DFT results

Q: What does PBE0 give for Pb₃ZrF₁₀ (Cmcm)?
A: The computed band gap is 6.9 eV.

Q: What does HSE06 give for TlBa₂PaO₆ (P2₁/c)?
A: The computed band gap is 4.0 eV.

Task: estimate the r2SCAN+D4 result for lanthanum tribromide (R3̄).
Answer: computed band gap 4.3 eV
Experiment gives LaBr3 (P63/m) a band gap of 5.9 eV.

Task: estimate the HSE06 result for caesium hexachlorotantalate (P312).
Answer: computed band gap 4.2 eV

Task: estimate the GGA-PBE result for HoPt₂Ge₂ (P2₁/c) (remark: 4f levels left out).
Answer: computed band gap 0.0 eV

Q: What does r²SCAN give for Zn₃CrTe₄ (I2₁3)?
A: The computed band gap is 0.0 eV.

Task: estimate the r²SCAN result for LuPt2Sn2 (P63/mmc).
Answer: computed band gap 0.0 eV

Task: estimate the r2SCANh result for Na2FeO4 (Cmcm).
Answer: computed band gap 2.8 eV

Q: What does HSE06 give for Lu2O2(SeO3) (P21/c)?
A: The computed band gap is 5.3 eV.

Task: estimate the PBE0 result for K2CN2 (C2/m).
Answer: computed band gap 5.2 eV

Task: estimate the HSE06 result for Ba₂PCl (Pnma).
Answer: computed band gap 1.4 eV

Task: estimate the GGA-PBE result for ZrPtGe (F4̄3m).
Answer: computed band gap 1.2 eV